Calculated properties

GaAl₅As₆ (C222, No. 21) was studied in DD-RSH-CAM, where its calculated widest gap near the Fermi level equals 2.106 eV and its calculated gap between filled and empty levels equals 2.106 eV.

Within PET-MAD-S 1.6 (machine-learned potential), BaZn₂Al₄Ga (Immm, No. 71) is found to have a shear modulus (Hill average) of 36.24 GPa, a Young's modulus (Hill average) of 90.81 GPa, a highest zone-centre vibration of the computed cell of 335.2 cm⁻¹, an energy of mixing from BaZn2Al5 and BaZn2Ga5 in the Immm structure of 11.40 meV/atom, a Poisson's ratio (Hill average) of 0.253 and a longitudinal speed of sound in a polycrystal of 4.855 km/s.

La4RuCu2Au (Pmm2) was studied in DFT-PBEsol, where its formation energy equals -0.30 eV per atom.

When MgO2 (Pa-3) is measured, the optical gap is 4.41 eV (nanostructure, UV-Vis absorption). Within PBE0, ruthenium substituting for magnesium in MgO₂ (Pa3̄, No. 205) (1 in 8) is found to have a calculated widest gap near the Fermi level of 3.186 eV, a calculated gap between filled and empty levels of 3.186 eV, a net spin moment of the cell of 2 μB and a largest spin moment on one atom of 0.905 μB.

Within v2-sregTM, the TaRu (0 1 0) surface (Cmmm, No. 65) (10.1 Å film) is found to have a density of states within about 0.2 eV of the Fermi level of 0.853 states/eV per atom.

The (11-20) surface of Ta2NbVN4 (P-6m2) (5.8 Å film) was studied in r²SCAN+rVV10 (remark: doubtful: it includes the strain energy of another functional's geometry), where its surface energy equals 3.38 J/m².

Within r²SCAN+rVV10, antimony substituting for selenium (site 2 of 3) in ZnIn₂SSe₃ (P1, No. 1) (1 in 15) is found to have a net spin moment of the cell of 1 μB and a largest spin moment on one atom of 0.343 μB.

Within HISS, the Ga₂GeSe (1 1 0) surface (I4̄2d, No. 122) (6.1 Å film) is found to have a calculated band gap of 0.87 eV.

NaPSe3 (P-1) was studied in DFT (r2SCAN), where its lattice constant a equals 6.855 Å, its lattice constant b equals 7.075 Å, its lattice constant c equals 7.120 Å, its density equals 3.610 g/cm³, its mean distance to the nearest neighbour equals 2.341 Å and its shortest distance between two atoms equals 2.136 Å.

LaSc₂Ga₄ (Immm, No. 71) was studied in DFT-PBEsol, where its elastic Debye temperature equals 345.8 K.

Within MGGAC, the Ti₄IrCu (1 1 0) surface (P4/mmm, No. 123) (8.5 Å film) is found to have a density of states within about 0.2 eV of the Fermi level of 0.811 states/eV per atom.

Within DFT-PBEsol, a neutral Ga vacancy (site 1 of 5) in Y3AgGa12 (P4/mmm) (32-atom cell) is found to have a density of states within about 0.4 eV of the Fermi level of 0.367 states/eV per atom.

Within DFT (r2SCAN), the Ge₂Si (1 0 0) surface (P2/m, No. 10) (10.3 Å film, hydrogen-capped) is found to have an electron affinity of 3.30 eV.

MnAsSe (P2₁/c, No. 14) was studied in PET-OMat-S (machine-learned potential), where its shear modulus (Hill average) equals 75.92 GPa, its Young's modulus (Hill average) equals 182.4 GPa, its Poisson's ratio (Hill average) equals 0.201, its longitudinal speed of sound in a polycrystal equals 5.423 km/s, its transverse speed of sound in a polycrystal equals 3.317 km/s and its elastic Debye temperature equals 426.1 K.

N substituting for B in CrB4 (Immm) (1 in 24) was studied in hybrid DFT (HSE06) (remark: doubtful: it includes the strain energy of another functional's geometry), where its substitution energy equals 2.71 eV.

Neutral tin on the silicon site (site 8 of 8) in Sn₃GeSi₈ (P3m1, No. 156) (48-atom cell, from the pure elements) was studied in hybrid DFT (HSE06) (remark: doubtful: it includes the strain energy of another functional's geometry), where its formation energy equals 0.63 eV.

Within MACE-MPA-0 (machine-learned potential), Mg2PtAg3O6 (C2/m) is found to have a shear modulus (Hill average) of 34.10 GPa, a Young's modulus (Hill average) of 91.17 GPa, a Poisson's ratio (Hill average) of 0.337, a longitudinal speed of sound in a polycrystal of 4.434 km/s, a transverse speed of sound in a polycrystal of 2.199 km/s and an elastic Debye temperature of 312.4 K.

Within HISS, a neutral vacancy on the platinum sublattice (9-fold site) in LaPt₃Sb (I4mm, No. 107) (25-atom cell) is found to have a density of states within about 0.4 eV of the Fermi level of 0.431 states/eV per atom.

CoPt₂Ni₃ (Cm, No. 8) was studied in EAM (force field), where its lowest optical phonon at the zone centre (negative if imaginary) equals 78.44 cm⁻¹.

Within DFT (r2SCAN), InAl₃N₄ (R3m, No. 160) is found to have a calculated smallest direct gap of 1.723 eV.

Within DFT-PBEsol, La₃Pd₂Sn₄ (C2/m, No. 12) is found to have a density of states within about 0.2 eV of the Fermi level of 0.584 states/eV per atom.

The (100) surface of Cd2SeTe (Pmn21) (4.5 Å film) was studied in r²SCAN+rVV10, where its electron affinity equals 3.52 eV.

the Hg₂SeTe (0 1 0) surface (Pmn2₁, No. 31) (9.0 Å film) was studied in hybrid DFT (HSE06), where its ionization energy equals 5.49 eV.

Nickel substituting for silicon in Si₂CN₄ (Aea2, No. 41) (12.5% Ni) was studied in r²SCAN+rVV10, where its net spin moment of the cell equals 4 μB and its largest spin moment on one atom equals 1.858 μB.